Ti-Al-Cu compound TiAlCu3 in R3m, R3m atomic arrangement with 57% mixed pairs by SevenNet-0 (machine-learned potential) → average volume per atom 13 Å^3/atom
CrRh4CuAl2 in P4/mmm by LDA → average volume per atom 13 Å^3/atom
Li2Ba7Cd2P12O40 in P-1 by r2SCAN+rVV10 → average volume per atom 14 Å^3/atom
ZrTiSi in Pnma by r2SCAN → average volume per atom 18 Å^3/atom
Ti3Pt2NiSi3 (titanium platinum nickel silicide) in P3m1, uniaxial strain ∥ [11-20]: +1% by PET-OMat-S (machine-learned potential) → average volume per atom 16 Å^3/atom
La3YSc2O6 (lanthanum yttrium scandium oxide) in C2/m, uniaxial strain ∥ [001]: -1% by r2SCAN → average volume per atom 20 Å^3/atom
Ti-Ag-Al compound Ti4AgAl5 in P4/mmm by PBEsol → average volume per atom 16 Å^3/atom
Al5GaN5As in P1, +1.2% isotropic strain within the (001) plane by r2SCAN+D3(BJ)-ATM → average volume per atom 12 Å^3/atom
Al6N2P3As in P3m1, at 8 GPa by GAM → average volume per atom 16 Å^3/atom
Hf3Zr3AgSb2 (hafnium zirconium silver antimonide) in P-62m by r2SCAN → average volume per atom 22 Å^3/atom
LaPdPb in P-6m2 by AM05 → average volume per atom 25 Å^3/atom
CrMoCN in P3m1, +1% isotropic strain within the (0001) plane by PBEsol → average volume per atom 9 Å^3/atom
Ti2Rh4Ni2B (titanium rhodium nickel boride) in I4/mmm, uniaxial strain ∥ [110]: +1% by r2SCAN → average volume per atom 13 Å^3/atom
Zn3Hg3Se5Te in C2/m by PBEsol → average volume per atom 22 Å^3/atom
indium monoxide (InO) in Immm by LDA → average volume per atom 17 Å^3/atom
Mg-Ta-Rh compound MgTaRh2 in P4/mmm by HSE06 (remark: doubtful: it relaxed to a cell whose proportions differ from the given one's by over 8%) → average volume per atom 16 Å^3/atom
Rb3K2CuAsP in R3m by PBEsol → average volume per atom 31 Å^3/atom
C8H10N2O3 in Cc by LDA → average volume per atom 8 Å^3/atom [measured: volume = 10.17 Å³/atom (223 K, diffraction)]
Rh5Ge (rhodium germanide) in C2/m, -3% isotropic strain within the (001) plane by PBEsol → average volume per atom 13 Å^3/atom
lutetium polonide (LuPo) in Fm-3m by r2SCAN+SOC → average volume per atom 30 Å^3/atom [measured: volume = 29.20 Å³/atom (diffraction)]
La-Bi compound LaBi2 in Cmmm by SevenNet-l3i5 (machine-learned potential) → average volume per atom 33 Å^3/atom
zinc oxide (ZnO), +2.4% isotropic strain within the (10-10) plane by PET-OMat-S+D3(BJ) (machine-learned potential) → average volume per atom 12 Å^3/atom [measured: unstrained ZnO (P63mc): volume = 11.80 Å³/atom (diffraction)]
YNi2 in Fd-3m by r2SCAN → average volume per atom 15 Å^3/atom [measured: volume = 15.36 Å³/atom (diffraction)]
hexagonal dichromium nitride, uniaxial strain ∥ [1-100]: +3% by r2SCAN → average volume per atom 10 Å^3/atom [measured: unstrained Cr2N (P-31m): volume = 9.97 Å³/atom (diffraction)]